Calculated properties

Crystal; Symmetry; Case; Functional; Remark; Result; observed
YSbTeSe; R3m, rhombohedral; in the YBiTeSe lattice; LDA; -; calculated energy gap 0.00 eV; -
Hf5CN4; R-3m, rhombohedral; under biaxial strain of +3% in the (0001) plane; MACE-MPA-0 (machine-learned potential); -; volume per atom 12.2 Å3/atom; -
Cu2CdSnTe2S2; Fmm2, orthorhombic; -; SevenNet-l3i5 (machine-learned potential); -; volume per atom 26.0 Å3/atom; -
Mo7CrN8; Pmm2, orthorhombic; (001) in-plane biaxial strain of +2.4%, no out-of-plane cell relaxation; PBEsol; doubtful; strain-induced change in total energy 30.48 meV atom⁻¹; -
ordered W0.5Mo0.5O3; Pmm2, orthorhombic; under biaxial strain of -4.5% in the (001) plane; HSE06@PBE; -; calculated energy gap 1.84 eV; -
VBrCl; Cm, monoclinic; -; LDA; -; highest spin magnetic moment among all atomic sites 2.338 μB; -
Ba2ZnBi2; Ibam; -; PBE; -; volume per atom 38.6 Å3/atom; volume = 36.96 Å³/atom (200 K, diffraction)
ordered Sn0.25Si0.75; R3m, rhombohedral; -; CHGNet 0.3.0 (machine-learned potential); -; lowest zone-centre optic mode frequency (negative when imaginary) 57.40 1/cm; -
Sn2GeSe6; -; 2D sheet; HSE06@PBE; -; ionization energy 6.24 eV; -
NbW2HfSe8; Pmm2, orthorhombic; -; r²SCAN+rVV10; -; DOS within ~0.4 eV of EF 0.455 states/eV per atom; -
Li8SiGeO8; Amm2; -; PBE+D3(BJ); -; calculated energy gap 4.70 eV; -
VTa2NbC4; Pmm2, orthorhombic; -0.75% strain applied along the [100] axis; PET-OMAD-S (machine-learned potential); -; volume per atom 10.5 Å3/atom; -
delta-MgB2H8; -; under biaxial strain of -0.5% in the (100) plane; HSE06@PBE; -; calculated energy gap 6.60 eV; -
FeSe; P4/nmm, tetragonal; in the FeTe lattice; LDA; -; lowest zone-centre optic mode frequency (negative when imaginary) 147.5 1/cm; -
Zr2NiP; P21/m, monoclinic; -; PBE; -; volume per atom 16.8 Å3/atom; -
ordered Al0.75In0.25N; P-43m, cubic; in the InGa3N4 lattice; PBE0; -; calculated Eg^dir 3.803 eV; -
ordered Mo0.5W0.5; P4/mmm, tetragonal; -; PBE; -; volume per atom 16.2 Å3/atom; -
pyrite-type OsSe2; -; under biaxial strain of -3.6% in the (001) plane; PBE; -; DOS within ~0.4 eV of EF 0.079 states/eV per atom; -
Ga3AlO6; Cm; +1.5% shear strain between [100] and [010]; PBE; doubtful; orientationally averaged effective hole mass (harmonic average) 3.382 m_0; -
GaAlSb2; P3m1; -; HSE06@PBE; -; calculated energy gap 0.76 eV; -
Cu5NiO8; R-3m, rhombohedral; -; MACE-MPA-0 (machine-learned potential); -; "C44 32.73 GPa; ν (Hill average) 0.388; longitudinal sound speed in the polycrystalline material 5.943 km/s; aggregate shear-wave velocity VS 2.539 km/s; θD^el 393.4 K"; -
Sc6Y2CN; Fm-3m; -; r2SCAN; -; DOS within ~0.2 eV of EF 1.770 states/eV per atom; -
face-centered cubic Mg; -; -; PBE; -; "ν (Hill average) 0.316; longitudinal sound speed in the polycrystalline material 5.639 km/s; aggregate shear-wave velocity VS 2.924 km/s; θD^el 342.6 K"; "Mg (P63/mmc): transverse speed of sound = 3.05 km/s (polycrystal, 295 K); Mg (hexagonal, P63/mmc): Debye temperature = 330 K; Mg (phase not stated): Poisson's ratio = 0.28 (120 K), longitudinal speed of sound = 5.77 km/s (polycrystal, drawn and annealed)"
MoW3Se8; -; sheet, +1% biaxial strain in its plane; r2SCAN; -; electron affinity (EA) 3.95 eV; -